When a (110) surface slab of Ba2AuP (~8 Å thick, indexed on the ordered crystal's axes, outermost P replaced by As) is calculated with DFT-r2SCAN, the calculated E_g^dir is 0.474 eV.

When a (110)-oriented surface of Sc2InAlN4 [P4/mmm] (8.9-Å-thick slab) is calculated with HSE12, the calculated E_g^dir is 1.827 eV.

We ran r2SCAN+D3(BJ) on SnTeS4 [C2/m] and found that its calculated E_g^dir is 1.277 eV.

When a 2D sheet of Sb2SeTe2 [C2/m] (1 monolayer) is calculated with r2SCAN+D3(BJ), the calculated E_g^dir is 0.967 eV. Experimentally, bulk Sb2SeTe2 (alloy, R-3m) has a band gap of 0.24 eV (300 K, infrared transmission).

We ran DFT-HSE06 on ScCuSnSe2Te [Cmcm] and found that its calculated E_g^dir is 1.068 eV.

We ran HISS on a (001)-oriented surface of Hf2TiO6 [P4_2/mnm] (9.4-Å-thick slab) and found that its calculated E_g^dir is 5.202 eV.

We ran PBEsol+D3 on a 2D sheet of SiBiTe3 [P-31m] (1 monolayer) and found that its calculated E_g^dir is 1.680 eV. In the lab, bulk SiBiTe3 (R-3) shows a band gap of 0.25 eV (infrared absorption edge).

When a (10-10)-oriented surface of InAl2P2As [P6_3mc] (3.5-Å-thick slab) is calculated with DFT-r2SCAN, the calculated E_g^dir is 2.365 eV.